DFT results

| Compound | Symmetry | Case | Method | Remark | Result | experiment |
|---|---|---|---|---|---|---|
| BaPd$_2$PSb | No. 99 | - | SCAN | - | atomic volume 23.3 Å3/atom | - |
| AgI-IV | - | +1.5% biaxial strain in the (001) plane | GFN1-xTB (tight binding) | doubtful: it relaxed to a cell whose proportions differ from the given one's by over 8%; without LO-TO splitting | maximum zone-center phonon frequency (no LO-TO splitting) 133 cm^-1 | AgI (P63mc): highest zone-centre phonon = 112 cm⁻¹ (nanostructure, Raman scattering) |
| ordered W$_{0.75}$Mo$_{0.25}$O$_3$ | No. 25 | +1.6% biaxial strain in the (001) plane | DFT (PBEsol) | - | theoretical direct band gap 0.325 eV | - |
| ordered AlAs$_{0.25}$Sb$_{0.75}$ | No. 160 | - | DFT (PBEsol) | - | lowest zone-centre optic mode frequency (negative when imaginary) 41.81 cm^-1 | - |
| YGaAl$_2$N$_4$ | No. 111 | - | revPBE | - | electron band mass 0.24 m_0 | - |
| ZB InP | - | -2% biaxial strain in the (001) plane | DFT (PBEsol) | - | theoretical direct band gap 0.610 eV | unstrained InP (F-43m): band gap = 1.35 eV (300 K) |
| LiInO$_2$ | No. 166 | - | DFT-LDA | doubtful | m$_h$* (harmonic average over directions) 1.039 m_0 | - |
| ordered Zr$_{0.75}$Hf$_{0.25}$O$_2$ | No. 25 | +1.5% uniaxial strain along [100], other dimensions held | DFT (PBEsol) | - | average nearest-neighbor distance 2.074 Å; shortest Hf–X distance (X in the first shell) 2.062 Å; distance from Hf to its farthest first-shell neighbor 2.075 Å | - |
| Ir$_3$VO$_8$ | No. 65 | - | PET-OMat-S (machine-learned potential) | - | G$_{VRH}$ 97.06 GPa; VRH-averaged elastic modulus E 255.9 GPa; VRH Poisson's ratio 0.318; polycrystalline P-wave velocity 6.144 km s⁻¹; aggregate shear-wave velocity V$_S$ 3.174 km s⁻¹; θ$_D$ from the mean sound velocity 477.8 K | - |
| Cu$_4$GaAsO$_8$ | No. 119 | - | DFT-LDA | - | total magnetic moment per atom 0.00 Bohr magnetons per atom | - |
| RuCuAl$_2$ | No. 123 | - | PET-OMat-S (machine-learned potential) | without LO-TO splitting | maximum zone-center phonon frequency (no LO-TO splitting) 413 cm^-1 | - |
| ordered NiGe$_{0.25}$Si$_{0.75}$ | No. 146 | +1.5% biaxial strain in the (0001) plane | DFT (PBEsol) | - | total energy per atom referenced to zero strain 4.114 meV per atom; ⟨σ$_∥$⟩ (tension positive) 3.642 GPa | - |
| In$_2$AlPSb$_2$ | No. 119 | - | optB88-vdW | - | atomic volume 31.1 Å3/atom | - |
| K$_2$GaBO$_4$ | No. 216 | - | PET-OMAD-S (machine-learned potential) | without LO-TO splitting | maximum zone-center phonon frequency (no LO-TO splitting) 1012 cm^-1 | - |
| InGaPAs | No. 160 | +1.5% uniaxial strain along [11-20], other dimensions held | DFT (PBE) | - | total energy per atom referenced to zero strain 1.800 meV per atom; stress along the uniaxial loading direction (positive for tension) 1.595 GPa | - |
| Sn$_5$Ge$_3$Si$_4$ | No. 156 | - | PET-OMat-S (machine-learned potential) | - | lowest zone-centre optic mode frequency (negative when imaginary) 29.22 cm^-1 | - |